r2SCAN+U predicts that FeScAl(PO4)3 (space group No. 161) has a V/N of 12 A^3/atom.
r2SCAN meta-GGA gives LuRuB2 (lutetium ruthenium boride) (space group No. 62) a V/N of 12 A^3/atom. When LuRuB2 (Pnma) is measured, the volume is 11.93 Å³/atom (diffraction).
r2SCAN+rVV10 predicts that YSe2S (space group No. 63) has a V/N of 22 A^3/atom.
r2SCAN meta-GGA predicts that Sn2O (tin oxide) (space group No. 166) has a V/N of 32 A^3/atom.
r2SCAN meta-GGA gives intermetallic Cs2Au5In8 (space group No. 166) a V/N of 29 A^3/atom.
r2SCAN meta-GGA predicts that BaCu2O4 (space group I41/a) has a V/N of 13 A^3/atom.
r2SCANh predicts that Lu2Ge2O7 (lutetium digermanate) (space group No. 43) has a V/N of 13 A^3/atom. Measurements on Lu2Ge2O7 (P41212) find a volume of 12.43 Å³/atom (diffraction).
r2SCAN meta-GGA predicts that Mg2IrAg (space group F-43m) has a V/N of 17 A^3/atom.
r2SCAN+U gives LaSmGd2Cu2TiO10 (space group No. 4) a V/N of 12 A^3/atom.
r2SCAN meta-GGA gives Os2IrB6 (osmium iridium boride) (space group No. 59) a V/N of 9 A^3/atom.
DFT (PBEsol) gives intermetallic Li2La2Pr4Ga (space group No. 139) a V/N of 29 A^3/atom.
r2SCAN meta-GGA predicts that HfBeSi (hafnium beryllium silicide) (space group No. 194) has a V/N of 14 A^3/atom.